{"formula": "La3SeS2", "sg": "P-3m1", "xc": "HSE", "near-Fermi-level density of states (DOS, window half-width ≈ 0.2 eV) [states/eV per atom]": 0.465}
{"formula": "Pd3SeS5", "sg": "P3m1", "xc": "r²SCAN", "remark": "doubtful", "near-Fermi-level density of states (DOS, window half-width ≈ 0.2 eV) [states/eV per atom]": 0.327}
{"formula": "NiSi2", "sg": "Fm-3m", "experiment": "plasma energy = 4.6 eV (Drude fit to optical constants)", "xc": "GGA-PBEsol", "near-Fermi-level density of states (DOS, window half-width ≈ 0.2 eV) [states/eV per atom]": 0.295, "average Fermi velocity [10⁵ m/s]": 6.591, "intraband plasma frequency ωp (isotropic average) [eV]": 5.545, "directionally averaged resistivity–mean free path product [10⁻¹⁶ Ω m²]": 12.84}
{"formula": "Cu3AsS4", "sg": "P-43m", "xc": "mBEEF", "near-Fermi-level density of states (DOS, window half-width ≈ 0.2 eV) [states/eV per atom]": 0.304}
{"formula": "Cd2PdCuP2", "sg": "P-6m2", "xc": "optB88-vdW", "near-Fermi-level density of states (DOS, window half-width ≈ 0.2 eV) [states/eV per atom]": 0.403}
{"formula": "HfAgCuIn", "sg": "F-43m", "xc": "OFR2", "near-Fermi-level density of states (DOS, window half-width ≈ 0.2 eV) [states/eV per atom]": 0.336, "average Fermi velocity [10⁵ m/s]": 7.185}
{"formula": "InCu", "sg": "Cmcm", "xc": "GGA-PBEsol", "near-Fermi-level density of states (DOS, window half-width ≈ 0.2 eV) [states/eV per atom]": 0.342, "average Fermi velocity [10⁵ m/s]": 10.65, "intraband plasma frequency ωp (isotropic average) [eV]": 8.447, "directionally averaged resistivity–mean free path product [10⁻¹⁶ Ω m²]": 8.626}
{"formula": "BaLa", "sg": "P-3m1", "xc": "LDA", "near-Fermi-level density of states (DOS, window half-width ≈ 0.2 eV) [states/eV per atom]": 1.751}
{"formula": "GaAlNAs", "sg": "R3m", "case": "[0001]–[11-20] shear strain: +1.2%", "xc": "HSE", "near-Fermi-level density of states (DOS, window half-width ≈ 0.2 eV) [states/eV per atom]": 0.112}
{"formula": "HfTiN2", "sg": "I41/amd", "case": "on the lattice of HfZrN2", "xc": "AM05", "near-Fermi-level density of states (DOS, window half-width ≈ 0.2 eV) [states/eV per atom]": 0.437}
{"formula": "MgHfZn2", "sg": "Fm-3m", "case": "using the MgTiZn2 cell parameters", "xc": "r²SCAN", "near-Fermi-level density of states (DOS, window half-width ≈ 0.2 eV) [states/eV per atom]": 0.247, "average Fermi velocity [10⁵ m/s]": 6.686, "intraband plasma frequency ωp (isotropic average) [eV]": 4.585, "directionally averaged resistivity–mean free path product [10⁻¹⁶ Ω m²]": 18.30}
{"formula": "Rh5CuAl4", "sg": "P4/mmm", "xc": "GGA-PBEsol", "near-Fermi-level density of states (DOS, window half-width ≈ 0.2 eV) [states/eV per atom]": 0.303, "arithmetic mean of the Voigt and Reuss shear moduli [GPa]": 107.6, "Young's modulus (Voigt–Reuss–Hill average) [GPa]": 276.2, "elastic stiffness constant C11 [GPa]": 335.3, "elastic stiffness constant C12 [GPa]": 150.4, "elastic stiffness constant C13 [GPa]": 153.6}
{"formula": "WMoN", "sg": "C2/m", "xc": "GGA-PBEsol", "near-Fermi-level density of states (DOS, window half-width ≈ 0.2 eV) [states/eV per atom]": 0.534, "intraband plasma frequency ωp (isotropic average) [eV]": 4.199, "directionally averaged resistivity–mean free path product [10⁻¹⁶ Ω m²]": 11.89}
{"formula": "Co5Al2", "sg": "R-3m", "xc": "r²SCAN", "near-Fermi-level density of states (DOS, window half-width ≈ 0.2 eV) [states/eV per atom]": 0.724, "DOS spin polarization near EF [%]": -57.55, "largest on-site spin moment [μB]": 2.096}
{"formula": "HfZrTiSe6", "sg": "P3m1", "case": "using the HfZrTiS6 cell parameters", "xc": "rVV10", "near-Fermi-level density of states (DOS, window half-width ≈ 0.2 eV) [states/eV per atom]": 0.222}
{"formula": "Co2HfSi2", "sg": "I4/mmm", "case": "[100]–[001] shear strain: +1.2%", "xc": "vdW-DF3-opt2", "near-Fermi-level density of states (DOS, window half-width ≈ 0.2 eV) [states/eV per atom]": 0.538, "strain energy [meV per atom]": 0.689, "stress in shear [GPa]": 1.401}